First-principles data

| Compound | Space group | System | measured | Theory | Result |
|---|---|---|---|---|---|
| Rb$_2$Na$_2$BaP$_2$ | R-3m | - | - | HSE06 | computed minimum direct energy gap 0.70 eV |
| Hg$_2$Sb$_3$Cl | C2/c | - | - | r2SCAN+rVV10 | magnetic moment per atom 0.00 μ_B/atom |
| BaNb$_2$O$_6$ | R3m | - | BaNb2O6 (orthorhombic): density 5.44 g/cm³ (298 K) | r2SCAN | D$_{calc}$ 5.51 g/cm^3; energy relative to competing phases 29 meV atom⁻¹; E$_{coh}$ 6.64 eV per atom |
| SbO2(OH) | Fdd2 | - | - | at 0 K, r2SCAN | largest clamped electro-optic coefficient 0.47 pm/V; maximum ratio of clamped n³r to the dielectric constant in the field direction 0.31 pm/V; clamped n³r along the optimal direction 2.3 pm/V |
| ScTaS$_4$ | P2/m | - | - | r2SCAN+rVV10 | magnetic moment per atom 0.00 μ_B/atom |
| 1T-HfS$_2$ | P-3m1 | - | band gap 1.96 eV (1T octahedral layered) | evGW0 | computed E$_{gap}$ 2.16 eV |
| ScTcRu$_2$ | Fm-3m | - | - | r2SCAN | maximum on-site magnetic moment 1.25 μ_B; magnetization 0.00 T; magnitude of the spin polarization at the Fermi level 0.0 %; energy of the lowest non-ferromagnetic order relative to the ferromagnetic state -14.7 meV per magnetic atom |
| RhAsS | Pmn21 | temperature: 300 | - | Boltzmann equation in PET-MAD, on a structure that the potential relaxed and DFT didn't | mean phonon thermal conductivity κ$_{ph}$ at room temperature from the Peierls-Boltzmann equation with a learned interatomic potential 36.19 W/mK; κ$_L$ along the highest-κ$_L$ direction (BTE, MLIP, 300 K) 42.02 W/mK; phonon thermal conductivity κ$_{ph}$ in the direction where it is lowest, from the Boltzmann equation with an ML potential at room temperature 28.46 W/mK; lattice thermal conductivity anisotropy ratio κ$_{max}$/κ$_{min}$ at room temperature (BTE, machine-learned potential) 1.48; orientation-averaged phonon thermal conductivity at room temperature excluding phonon-isotope scattering (BTE with MLIP force constants) 36.32 W/mK; average phonon linewidth-to-frequency ratio at room temperature from the Boltzmann transport equation with a machine-learned interatomic potential 0.3 % |
| YSc$_2$S$_3$ | P6$_3$/mmc | - | - | r2SCAN | volume 18.9 Å3/atom |
| aeschynite-type CaTa$_2$O$_6$ | - | - | - | r2SCAN | E$_{form}$ -3.29 eV per atom |
| Y$_2$AgCd | P4/mmm | - | - | r2SCAN | volume 24.9 Å3/atom |
| SrGa$_2$Ge$_2$ | P-3m1 | - | - | r2SCAN | magnetic moment per atom 0.00 μ_B/atom |